First-principles data

PbHg2Sn2S5 (I4/mmm) was studied in r²SCAN+rVV10 (remark: doubtful: the cell's symmetry or starting geometry may have kept it from a lower structure), where its formation energy from the elements equals -0.40 eV/atom.
CdZn2MgO4 (Pm, #6) was studied in PBE (remark: doubtful: it includes the strain energy of another functional's geometry), where its formation energy from the elements equals -1.56 eV/atom.
Experiment gives TaS2 (P63/mmc) a formation enthalpy of -354 kJ/mol, or -1.223 eV/atom (powder, Kubaschewski's thermochemical tables). Within SevenNet-0 (machine-learned potential), 2H-TaS2 (P63/mmc, #194) (remark: doubtful: it includes the strain energy of another functional's geometry) is found to have a formation energy from the elements of -1.04 eV/atom.
Within PET-MAD-S 1.6 (machine-learned potential), Ge3Sb2S3Te3 (Cm, #8) is found to have a formation energy from the elements of -0.09 eV/atom.
Within r²SCAN, Ta3SiGe4 (P-43m, #215) is found to have a formation energy from the elements of 0.85 eV/atom.
Within MACE-MPA-0 (machine-learned potential), Pt4Ti4Si3Ge (P-43m, #215) is found to have a formation energy from the elements of -0.93 eV/atom.
A sheet of Bi3Se4 (R-3m) (1 layer) was studied in PBE+D4 (remark: doubtful: it includes the strain energy of another functional's geometry), where its formation energy from the elements equals -0.27 eV/atom.
Within PBE+D3, Ga6As2SbP3 (Cm, #8) (remark: doubtful: it includes the strain energy of another functional's geometry) is found to have a formation energy from the elements of -0.32 eV/atom.
Within PBE, SnMgO3 (R32, #155) is found to have a formation energy from the elements of -2.08 eV/atom.
SnGe2SeTe2 (P3m1, #156) was studied in PBEsol, where its formation energy from the elements equals -0.21 eV/atom.
Cd6Te5S (P31m, #157) was studied in PBEsol, where its formation energy from the elements equals -0.41 eV/atom.
WCTe (Cmc21) was studied in LDA (remark: doubtful: it includes the strain energy of another functional's geometry), where its formation energy from the elements equals 0.59 eV/atom.